formula  space group  case  functional  remark  result  measured
MnGeS2  C2/m, no. 12  -  DFT (PBE)  -  minimum first-shell coordination distance d_min of Ge 2.713 angstrom; longest Ge bond length in the first coordination shell 2.716 angstrom  -
Pb3ZnS4  R-3m  at 2 GPa  DFT (PBEsol)  -  atomic volume 22.3 Å³ per atom  -
Lu4Ni9As5  R-3m  -  DFT (PBE)  -  E_f -0.56 eV/atom  -
sodium niobate  R3m, no. 160  biaxially strained by +0.75% in the (0001) plane  GW (G₀W₀@PBE)  -  calculated lowest direct bandgap 4.943 eV  unstrained NaNbO3 (Pbcm): smallest direct gap = 4.45 eV (295 K, spectroscopic ellipsometry)
In2GaAs3  I-4m2  +3% biaxial strain in the (001) plane  PET-OMAD-S (machine-learned potential)  -  atomic volume 27.0 Å³ per atom  -
Hf4ZrC5  R-3m  -1.5% biaxial strain in the (0001) plane  DFT (PBEsol)  -  calculated band-gap energy 0.00 eV  -
ordered Sr0.5Ca0.5O  P-6m2, no. 187  -  DFT (PBE)  -  effective mass of electrons 0.75 m₀  -
Mn-Ga-Al compound MnGa2Al  Fm-3m, no. 225  fixed MnPt2Al cell  rSCAN  -  average DOS within approximately ±0.2 eV of the Fermi level 0.414 states/eV per atom; mean magnitude of the group velocity on the Fermi surface 7.835 10⁵ m/s; spin polarization near EF -32.93 %; maximum local spin moment 3.773 μB  -
cubic ScPb2TaO6  Fm-3m  -  DFT (PBEsol)  -  E_f -2.39 eV/atom  -
bismuth ferrite  R3m, no. 160  -  DFT (PBEsol)  -  atomic volume 11.7 Å³ per atom  BiFeO3 (R3c): volume = 12.40 Å³/atom (10 K, diffraction)
gold indium tin antimonide Au2In2SnSb  P-4m2, no. 115  -  DFT (PBEsol)  -  E_f -0.15 eV/atom  -
titanium vanadium oxide TiV3O8  P2/m, no. 10  -2.25% biaxial (001) strain at constant perpendicular cell length  CHGNet 0.3.0 (machine-learned potential)  -  energy relative to the unstrained structure 14.25 meV/atom; direction-averaged in-plane stress σip (positive for tension) -10.42 GPa  -
ordered Ta0.5Nb0.5Co2  P-6m2, no. 187  biaxially strained by +2.4% in the (0001) plane  DFT (PBEsol)  -  calculated band-gap energy 0.00 eV  -
CdZn3S2Se2  P3m1, no. 156  +2.4% axial strain in the [1-100] direction  AM05  -  calculated lowest direct bandgap 0.655 eV  -
Fe2Ge3  P-4c2  -  DFT (PBE)  doubtful: it includes the strain energy of another functional's geometry  E_f -0.11 eV/atom  -
InGa4BN6  P3m1, no. 156  -  DFT (PBEsol)  -  direction-averaged hole mass mh (harmonic mean) 0.570 m₀  -
ScB3N4  P-6m2, no. 187  fixed AlB3N4 cell  rVV10  -  average DOS within approximately ±0.2 eV of the Fermi level 0.130 states/eV per atom  -
Ca3In  Fm-3m  +1.5% biaxial strain in the (111) plane  DFT (PBE)  -  average DOS within approximately ±0.2 eV of the Fermi level 0.690 states/eV per atom; mean magnitude of the group velocity on the Fermi surface 4.166 10⁵ m/s; energy relative to the unstrained structure 3.061 meV/atom; direction-averaged in-plane stress σip (positive for tension) 0.937 GPa  -
Ta2WMoSe8  P3m1  -1.5% biaxial strain in the (0001) plane  PBE+D3(BJ)  -  calculated band-gap energy 0.00 eV  -
indium gallium nitride In5GaN6  P3m1, no. 156  -  DFT (PBE)  -  atomic volume 15.4 Å³ per atom  -
Ir-Co-Ni-Pt compound IrCo2NiPt4  P4/mmm, no. 123  -  DFT-LDA  -  average DOS within approximately ±0.2 eV of the Fermi level 1.565 states/eV per atom; spin polarization near EF -47.18 %; maximum local spin moment 1.685 μB  -
cadmium titanium tin oxide CdTi2SnO6  R3, no. 146  -  SevenNet-0 (machine-learned potential)  -  elastic tensor component C44 21.65 GPa  -
Sc2SeTe2  -  sheet, +2% in-plane uniaxial strain perpendicular to the shortest lattice vector  DFT (PBEsol)  -  CBM depth below vacuum 4.71 eV  -
tetragonal zirconium oxysulfide  -  -1% axial strain in the [110] direction  DFT (PBEsol)  without LO-TO splitting  top zone-centre optical mode 583 cm^-1  -
titanium vanadium oxide TiVO4  P21/c, no. 14  biaxially strained by +1.5% in the (001) plane  WC  -  maximum local spin moment 0.704 μB  -
zirconium titanium nitride Zr2TiN3  I4/mmm, no. 139  -  revTPSS  doubtful: it includes the strain energy of another functional's geometry  E_f -1.79 eV/atom  -
Hf2SSe3  P3m1  +1% biaxial strain in the (0001) plane  PBE+D3(BJ)  without LO-TO splitting  top zone-centre optical mode 296 cm^-1  -
Zn4ZrBi2As2  P4/mmm  -  MACE-MPA-0 (machine-learned potential)  -  E_f -0.05 eV/atom  -
cubic BaTiO3  Pm-3m  started as Pmmm  DFT (PBEsol)  -  E_f -3.22 eV/atom  BaTiO3 (P4mm): formation enthalpy = -1659.8 kJ/mol, or -3.4405 eV/atom (298 K)
ZnIn6GeN8  P3m1, no. 156  -  mBJ  -  calculated lowest direct bandgap 0.526 eV  -
CdZnSSe  P3m1, no. 156  biaxially strained by +2% in the (0001) plane  DFT (PBE)  without LO-TO splitting  top zone-centre optical mode 260 cm^-1  -
RbLaF4  R-3m  -0.8% biaxial strain in the (0001) plane  DFT-LDA  doubtful  effective mass of electrons 8.63 m₀  -